DFT results

In experiments on ZnO (P63mc), the volume is 11.80 Å³/atom (diffraction). With Tersoff (force field), we obtain for wurtzite ZnO (space group P63mc) a V/N of 11.8 Å³/atom.

Calculations on a (100) slab of DyMn₂Si₂ (space group I4/mmm) (3.9 Å film) with PBEsol (remark: doubtful) yield an electronic DOS in a window of about ±0.2 eV centered on the Fermi energy of 1.746 states/eV per atom.

With WC, we obtain for a neutral vacancy on the Ta sublattice (V_Ta) in ditantalum silicide (Ta₂Si) (space group I4/mcm) (24-atom cell) an electronic DOS in a window of about ±0.4 eV centered on the Fermi energy of 0.580 states/eV per atom.

Calculations on NbWS₂Te₂ (space group P6̄m2) with PBE+D3(BJ) yield a lattice constant a of 3.383 Å and a lattice constant c of 12.70 Å.

Measurements on Al (Fm-3m) find a mean surface energy of 1.1 J/m² (300 K, approximate). Calculations on a (001) slab of aluminium (Al) (space group Fm3̄m) (6.0 Å film) with r2SCAN+D4 yield a surface energy per unit area of 1.21 J/m2.

Calculations on In incorporated on the Sn sublattice (In_Sn) in Pt₆GaSn (space group P4/mmm) (1 in 4) with PBE yield a substitutional energy of 0.09 eV.

In the lab, BN (hexagonal, P63/mmc) shows a band gap of 6.4 eV (approximate). With LDA, we obtain for w-boron nitride (space group P6₃mc) a computed widest band gap in the vicinity of the Fermi level of 5.074 eV and a computed occupied-unoccupied gap of 5.074 eV.

Calculations on Sr₂TiMnO₆ (space group P4/mmm) with PBEsol (remark: not the ground state) yield a V/N of 11.3 Å³/atom.

Calculations on In₄Ga₂P₃Sb₃ (space group C2) with PET-MAD-S 1.6 (machine-learned potential) yield a Debye characteristic temperature from elastic data of 257.8 K.

Calculations on a (101̄0) slab of ScInAl₂O₆ (space group P3̄m1) (8.4 Å film) with PBEsol yield a mean nearest-neighbor separation of 1.895 Å, a vertical distance between the film's topmost and bottommost nuclei of 7.671 Å and a minimum nearest-neighbour distance of 1.758 Å.

With HSE03, we obtain for the (110) surface of YScN2 (space group P4/mmm) (4.7 Å film) a computed minimum direct band gap of 1.244 eV.

With PET-OMat-S+D3(BJ) (machine-learned potential), we obtain for a (010) slab of AlB₂P₂As (space group Imm2) (5.2 Å film) a surface energy per unit area of 1.38 J/m2.

With PBEsol, we obtain for a (110) slab of zincblende gallium bismide (11.2 Å film) a surface energy per unit area of 0.42 J/m2.

Calculations on a neutral vacancy on the C sublattice (V_C) (next to 4 Si) in ordered Ge₀.₅SiSn₀.₅C (space group P3m1) (24-atom cell) with AM05 yield an electronic DOS in a window of about ±0.4 eV centered on the Fermi energy of 0.190 states/eV per atom.

Calculations on a (100) slab of TiPdSi₂ (space group Pmn2₁) (7.8 Å film) with PBE yield a workfunction of 4.29 eV.

Calculations on a neutral S vacancy (next to 3 Al and 1 Cd) in Cd2Al3CrS8 (space group R-3m) (28-atom cell) with PBE yield a computed widest band gap in the vicinity of the Fermi level of 0.700 eV and a computed occupied-unoccupied gap of 0.700 eV.

With PBE, we obtain for Ge incorporated on the Al sublattice (Ge_Al) (site 1 of 2) in scandium trialuminide (ScAl₃) (space group P4/mmm) (under -1.5% of biaxial strain in the (001) plane, 16.7% Ge) an electronic DOS in a window of about ±0.4 eV centered on the Fermi energy of 0.422 states/eV per atom.

With r²SCAN, we obtain for MnSnAs₂O₈ (space group C2/m) (remark: doubtful: it includes the strain energy of another functional's geometry) a ΔEf of -1.61 eV per atom.

Calculations on La₂YNbO₇ (space group Ama2) with PBEsol yield a hole effective mass (harmonic mean over directions) of 1.727 m0.

Experimentally, Te (P3121) has a work function of 4.7 eV (contact potential). With PBE, we obtain for a (0001) slab of tellurium-I (11.9 Å film) a workfunction of 5.36 eV.

In the lab, GaAs (F-43m) shows a longitudinal speed of sound of 5.24 km/s, a transverse speed of sound of 3.35 km/s (single crystal, 300 K, piezoelectrically active shear mode) and a Debye temperature of 362 K (273.2 K, calorimetric). Calculations on zinc-blende GaAs (space group F-43m) with r2SCAN+D4 yield a longitudinal sound speed in the polycrystalline material of 5.134 km s⁻¹, a vt (polycrystal) of 3.010 km s⁻¹ and a Debye characteristic temperature from elastic data of 351.8 K.

Calculations on a (010) slab of ordered Cd₀.₂₅Zn₀.₇₅S (space group Amm2) (9.3 Å film) with Stillinger-Weber (force field) yield a surface energy per unit area of 1.20 J/m2.

Calculations on Sn incorporated on the Sc sublattice (Sn_Sc) in calcite-type scandium orthoborate (12.5% Sn) with PBEsol yield a net μ_spin per cell of 0.925 Bohr magnetons and a maximum spin magnetic moment on a single atom of 0.353 Bohr magnetons.

With optB88-vdW, we obtain for LuScS₂ (space group P4/mmm) an electronic DOS in a window of about ±0.4 eV centered on the Fermi energy of 0.498 states/eV per atom and a ΔH_mix relative to ScS (Fm3̄m) and LuS (Fm3̄m) of 3.641 meV/atom.